Experiment gives FeVMoO7 (P-1) a volume of 14.30 Å³/atom (153 K, diffraction). With r²SCAN+U, we obtain for FeVMoO7 (P-1) a volume of 14.4 Å³ per atom. As measured, Fe2O(PO4) (C2/c) has a volume of 11.10 Å³/atom (diffraction). Calculations on Fe2O(PO4) (C2/c) with r²SCAN+U yield a volume of 11.2 Å³ per atom. With r2SCAN meta-GGA, we obtain for CsCl-type CaCd a volume of 27.8 Å³ per atom. Calculations on Fe5Ni2 (I4/mmm) with r2SCAN meta-GGA yield a volume of 11.5 Å³ per atom. With r²SCAN+rVV10, we obtain for Cu2ZnGeTe4 (#121) a volume of 26.8 Å³ per atom. Calculations on HfCoGa5 (#123) with r2SCAN meta-GGA yield a volume of 15.7 Å³ per atom. With rev-vdW-DF2, we obtain for ordered GeSe0.5S0.5 (#160) a volume of 21.8 Å³ per atom. Calculations on MgCdS2 (P-4m2) with r²SCAN+rVV10 yield a volume of 23.7 Å³ per atom. Calculations on hexagonal Ge2Sb2Te5 (P-3m1) with r²SCAN+D4 yield a volume of 30.1 Å³ per atom. Calculations on HfSe3 (#11) with rev-vdW-DF2 yield a volume of 23.4 Å³ per atom. Experimentally, Li2CN2 (I4/mmm) has a volume of 11.78 Å³/atom (diffraction). With r2SCAN meta-GGA, we obtain for Li2CN2 (I4/mmm) a volume of 11.7 Å³ per atom. With HSE06 hybrid DFT, we obtain for ScCrTeO6 (P-31c) a volume of 11.1 Å³ per atom.